Relaxed structures from a DFT study of Re on Mg's site in MgO (Fm-3m)

They can include metastable forms, forms that only their symmetry keeps from distorting, and reference structures, such as a clean host or a free molecule. Many lattices were held, and may come from another functional.

A supercell with the defect (31 Mg, 32 O and 1 Re atoms, charge -1), relaxed in r2SCAN:
64
Lattice="0 8.3859 0 -8.3859 0 0 0 0 8.3859" pbc="T T T"
O -6.145 -0.001 0
Mg -4.192 -0.001 0
O -2.24 -0.001 0
Re 0.001 -0.001 0
Mg -6.31 2.074 0
O -4.192 2.113 0
Mg -2.074 2.074 0
O 0.001 2.24 0
O -6.271 4.192 0
Mg -4.192 4.192 0
O -2.113 4.192 0
Mg 0.001 4.192 0
O 0.001 6.145 0
Mg -6.31 6.31 0
O -4.192 6.271 0
Mg -2.074 6.31 0
Mg -6.31 -0.001 2.075
O -4.193 -0.001 2.114
Mg -2.074 -0.001 2.075
O -6.288 2.097 2.097
Mg -4.192 2.09 2.09
O -2.097 2.097 2.098
Mg 0 2.074 2.075
Mg -6.295 4.192 2.09
O -4.192 4.192 2.103
Mg -2.09 4.192 2.09
O 0 4.192 2.114
O -6.288 6.288 2.098
Mg -4.192 6.295 2.09
O -2.097 6.288 2.098
Mg 0.001 6.311 2.075
O 0 -0.001 2.241
O -6.271 0 4.193
Mg -4.192 -0.001 4.193
O -2.113 -0.001 4.193
Mg 0.001 0 4.193
Mg -6.295 2.09 4.193
O -4.192 2.102 4.193
Mg -2.09 2.09 4.193
O 0.001 2.113 4.193
O -6.282 4.192 4.193
Mg -4.192 4.192 4.193
O -2.103 4.192 4.193
Mg 0.001 4.192 4.193
Mg -6.295 6.295 4.193
O -4.192 6.282 4.193
Mg -2.09 6.295 4.193
O 0.001 6.271 4.193
O 0.001 -0.001 6.146
Mg -6.31 0 6.311
O -4.192 -0.001 6.272
Mg -2.074 0 6.311
O -6.288 2.097 6.288
Mg -4.192 2.09 6.296
O -2.097 2.097 6.288
Mg 0 2.074 6.311
Mg -6.295 4.192 6.296
O -4.192 4.192 6.283
Mg -2.09 4.193 6.296
O 0 4.192 6.272
O -6.288 6.288 6.288
Mg -4.192 6.295 6.296
O -2.097 6.288 6.288
Mg 0.001 6.311 6.311

A supercell with the defect (107 Mg, 108 O and 1 Re atoms, charge -1), relaxed in r2SCAN:
216
Lattice="0 12.5789 0 -12.5789 0 0 0 0 12.5789" pbc="T T T"
O -10.325 0 0
Mg -8.351 0 0
O -6.289 0 0
Mg -4.227 0 0
O -2.253 0 0
Re 0 0 0
Mg -10.508 2.07 0
O -8.37 2.109 0
Mg -6.289 2.106 0
O -4.208 2.109 0
Mg -2.07 2.07 0
O 0 2.253 0
O -10.469 4.208 0
Mg -8.388 4.19 0
O -6.289 4.2 0
Mg -4.19 4.19 0
O -2.109 4.208 0
Mg 0 4.227 0
Mg -10.472 6.289 0
O -8.379 6.289 0
Mg -6.289 6.289 0
O -4.2 6.289 0
Mg -2.106 6.289 0
O 0 6.289 0
O -10.469 8.37 0
Mg -8.388 8.388 0
O -6.289 8.379 0
Mg -4.19 8.389 0
O -2.109 8.37 0
Mg 0 8.351 0
O 0 10.326 0
Mg -10.508 10.508 0
O -8.37 10.469 0
Mg -6.289 10.472 0
O -4.208 10.469 0
Mg -2.07 10.508 0
Mg -10.508 0 2.07
O -8.37 0 2.109
Mg -6.289 0 2.106
O -4.208 0 2.109
Mg -2.07 0 2.07
O -10.479 2.099 2.099
Mg -8.389 2.092 2.092
O -6.289 2.1 2.1
Mg -4.189 2.092 2.092
O -2.099 2.099 2.099
Mg 0 2.07 2.07
Mg -10.487 4.189 2.092
O -8.384 4.195 2.1
Mg -6.289 4.192 2.096
O -4.195 4.195 2.1
Mg -2.092 4.189 2.092
O 0 4.209 2.11
O -10.479 6.289 2.1
Mg -8.386 6.289 2.096
O -6.289 6.289 2.1
Mg -4.192 6.289 2.096
O -2.1 6.289 2.1
Mg 0 6.289 2.106
Mg -10.487 8.39 2.092
O -8.384 8.384 2.1
Mg -6.289 8.386 2.096
O -4.195 8.384 2.1
Mg -2.092 8.39 2.092
O 0 8.37 2.109
O -10.479 10.479 2.099
Mg -8.389 10.487 2.092
O -6.289 10.479 2.1
Mg -4.189 10.487 2.092
O -2.099 10.48 2.099
Mg 0 10.509 2.07
O 0 0 2.253
O -10.469 0 4.209
Mg -8.388 0 4.19
O -6.289 0 4.2
Mg -4.19 0 4.19
O -2.109 0 4.209
Mg 0 0 4.227
Mg -10.487 2.092 4.189
O -8.384 2.1 4.195
Mg -6.289 2.096 4.192
O -4.195 2.1 4.195
Mg -2.092 2.092 4.189
O 0 2.109 4.209
O -10.479 4.195 4.195
Mg -8.387 4.191 4.191
O -6.289 4.195 4.195
Mg -4.191 4.191 4.191
O -2.1 4.195 4.195
Mg 0 4.19 4.19
Mg -10.482 6.289 4.192
O -8.384 6.289 4.195
Mg -6.289 6.289 4.193
O -4.195 6.289 4.195
Mg -2.096 6.289 4.192
O 0 6.289 4.2
O -10.479 8.384 4.195
Mg -8.387 8.387 4.191
O -6.289 8.384 4.195
Mg -4.191 8.387 4.191
O -2.1 8.384 4.195
Mg 0 8.389 4.19
Mg -10.487 10.487 4.189
O -8.384 10.479 4.195
Mg -6.289 10.482 4.192
O -4.195 10.479 4.195
Mg -2.092 10.487 4.189
O 0 10.469 4.209
Mg -10.472 0 6.289
O -8.379 0 6.289
Mg -6.289 0 6.289
O -4.2 0 6.289
Mg -2.106 0 6.289
O 0 0 6.29
O -10.479 2.1 6.29
Mg -8.386 2.096 6.289
O -6.289 2.099 6.289
Mg -4.192 2.096 6.289
O -2.1 2.1 6.289
Mg 0 2.106 6.29
Mg -10.482 4.192 6.289
O -8.384 4.195 6.289
Mg -6.289 4.193 6.289
O -4.195 4.195 6.289
Mg -2.096 4.192 6.289
O 0 4.2 6.29
O -10.479 6.289 6.289
Mg -8.386 6.289 6.289
O -6.289 6.289 6.289
Mg -4.193 6.289 6.289
O -2.099 6.289 6.289
Mg 0 6.289 6.289
Mg -10.482 8.386 6.289
O -8.384 8.384 6.289
Mg -6.289 8.386 6.289
O -4.195 8.384 6.289
Mg -2.096 8.386 6.289
O 0 8.379 6.289
O -10.479 10.479 6.289
Mg -8.386 10.482 6.289
O -6.289 10.479 6.289
Mg -4.192 10.482 6.289
O -2.1 10.479 6.289
Mg 0 10.472 6.289
O -10.469 0 8.37
Mg -8.388 0 8.389
O -6.289 0 8.379
Mg -4.19 0 8.389
O -2.109 0 8.37
Mg 0 0 8.352
Mg -10.487 2.092 8.39
O -8.384 2.1 8.384
Mg -6.289 2.096 8.387
O -4.195 2.1 8.384
Mg -2.092 2.092 8.39
O 0 2.109 8.37
O -10.479 4.195 8.384
Mg -8.387 4.191 8.388
O -6.289 4.195 8.384
Mg -4.191 4.191 8.388
O -2.1 4.195 8.384
Mg 0 4.19 8.389
Mg -10.482 6.289 8.387
O -8.384 6.289 8.384
Mg -6.289 6.289 8.386
O -4.195 6.289 8.384
Mg -2.096 6.289 8.387
O 0 6.289 8.379
O -10.479 8.384 8.384
Mg -8.387 8.388 8.388
O -6.289 8.384 8.384
Mg -4.191 8.387 8.388
O -2.1 8.384 8.384
Mg 0 8.388 8.389
Mg -10.487 10.487 8.39
O -8.384 10.479 8.384
Mg -6.289 10.482 8.387
O -4.195 10.479 8.384
Mg -2.092 10.487 8.39
O 0 10.469 8.37
O 0 -0.001 10.326
Mg -10.508 0 10.509
O -8.37 0 10.47
Mg -6.289 0 10.473
O -4.209 0 10.469
Mg -2.07 0 10.509
O -10.48 2.099 10.48
Mg -8.389 2.092 10.487
O -6.289 2.1 10.479
Mg -4.189 2.092 10.487
O -2.099 2.099 10.48
Mg 0 2.07 10.509
Mg -10.487 4.189 10.487
O -8.384 4.195 10.479
Mg -6.289 4.192 10.482
O -4.195 4.195 10.479
Mg -2.092 4.189 10.487
O 0 4.208 10.469
O -10.479 6.289 10.479
Mg -8.386 6.289 10.482
O -6.289 6.289 10.479
Mg -4.192 6.289 10.482
O -2.1 6.289 10.479
Mg 0 6.289 10.473
Mg -10.487 8.39 10.487
O -8.384 8.384 10.479
Mg -6.289 8.386 10.482
O -4.195 8.384 10.479
Mg -2.092 8.39 10.487
O 0 8.37 10.469
O -10.479 10.479 10.48
Mg -8.39 10.487 10.487
O -6.289 10.479 10.479
Mg -4.189 10.487 10.487
O -2.099 10.479 10.48
Mg 0 10.508 10.509

A supercell with the defect (31 Mg, 32 O and 1 Re atoms, charge -1), relaxed in HSE06 with r2SCAN's correction to the forces for the k-mesh:
64
Lattice="0 8.3936 0 -8.3936 0 0 0 0 8.3936" pbc="T T T"
O -6.158 0 -0.001
Mg -4.196 -0.001 0
O -2.235 -0.001 0
Re 0 0 0
Mg -6.317 2.075 0
O -4.196 2.115 0
Mg -2.075 2.075 0
O 0.001 2.235 0
O -6.278 4.196 0
Mg -4.196 4.196 0
O -2.115 4.196 0
Mg 0.001 4.196 0
O 0 6.157 0
Mg -6.317 6.317 0
O -4.196 6.278 0
Mg -2.075 6.317 0
Mg -6.317 -0.001 2.076
O -4.196 -0.001 2.115
Mg -2.075 -0.001 2.076
O -6.294 2.099 2.099
Mg -4.196 2.091 2.092
O -2.099 2.099 2.099
Mg 0.001 2.075 2.076
Mg -6.301 4.196 2.092
O -4.196 4.196 2.105
Mg -2.091 4.196 2.092
O 0 4.196 2.115
O -6.294 6.294 2.099
Mg -4.196 6.301 2.092
O -2.099 6.294 2.099
Mg 0 6.317 2.076
O 0 8.393 2.236
O -6.278 -0.001 4.197
Mg -4.196 -0.001 4.197
O -2.115 -0.001 4.197
Mg 0.001 0 4.197
Mg -6.301 2.091 4.197
O -4.196 2.104 4.197
Mg -2.091 2.091 4.197
O 0.001 2.115 4.197
O -6.288 4.196 4.197
Mg -4.196 4.196 4.197
O -2.104 4.196 4.197
Mg 0 4.196 4.197
Mg -6.301 6.301 4.197
O -4.196 6.288 4.197
Mg -2.091 6.301 4.197
O 0.001 6.278 4.197
O -8.393 0 6.158
Mg -6.317 0 6.317
O -4.196 -0.001 6.278
Mg -2.075 -0.001 6.318
O -6.294 2.099 6.294
Mg -4.196 2.091 6.302
O -2.099 2.099 6.294
Mg 0.001 2.075 6.318
Mg -6.301 4.196 6.302
O -4.196 4.196 6.289
Mg -2.091 4.196 6.302
O 0.001 4.196 6.278
O -6.294 6.294 6.294
Mg -4.196 6.301 6.302
O -2.099 6.294 6.294
Mg 0.001 6.317 6.318

A supercell with the defect (31 Mg, 32 O and 1 Re atoms, charge -1), relaxed in PBEsol with r2SCAN's correction to the forces for the k-mesh:
64
Lattice="0 8.4158 0 -8.4158 0 0 0 0 8.4158" pbc="T T T"
Mg -4.207 -0.001 0
Re 0.001 -0.001 0
Mg -6.337 2.078 0
O -4.208 2.118 0
Mg -2.079 2.079 0
O -0.001 2.236 0.001
O -6.296 4.207 0
Mg -4.207 4.207 0
O -2.118 4.208 0
Mg 0.001 4.207 0
Mg -6.335 6.335 0
O -4.207 6.296 0
Mg -2.078 6.337 0
O -6.179 8.414 0.001
Mg -6.335 -0.001 2.08
O -4.207 -0.001 2.119
Mg -2.078 0 2.079
O -6.31 2.105 2.105
Mg -4.207 2.097 2.097
O -2.105 2.105 2.105
Mg 0.001 2.079 2.08
Mg -6.318 4.207 2.097
O -4.207 4.207 2.11
Mg -2.097 4.208 2.097
O 0.001 4.208 2.119
Mg -8.415 6.337 2.079
O -6.31 6.31 2.105
Mg -4.207 6.318 2.097
O -2.104 6.31 2.105
O -8.414 0.001 2.236
O -6.296 -0.001 4.208
Mg -4.207 -0.001 4.208
O -2.118 0 4.208
Mg 0 0 4.208
Mg -6.318 2.097 4.208
O -4.207 2.109 4.208
Mg -2.097 2.097 4.208
O 0 2.118 4.208
O -6.306 4.207 4.208
Mg -4.207 4.207 4.208
O -2.109 4.207 4.208
Mg 0 4.207 4.208
Mg -6.318 6.318 4.208
O -4.207 6.305 4.208
Mg -2.097 6.318 4.208
O 0.001 6.296 4.207
O -0.001 8.414 6.18
O -4.208 -0.001 6.297
Mg -2.079 -0.001 6.336
O -6.31 2.104 6.311
Mg -4.208 2.097 6.319
O -2.105 2.105 6.31
Mg 0 2.078 6.337
Mg -6.318 4.207 6.319
O -4.207 4.207 6.306
Mg -2.097 4.207 6.318
O 0 4.207 6.297
O -6.31 6.31 6.31
Mg -4.207 6.318 6.318
O -2.105 6.31 6.31
Mg 0.001 6.335 6.336
Mg -6.336 8.415 6.337
O -2.235 0.001 8.414
O -8.414 6.179 8.414
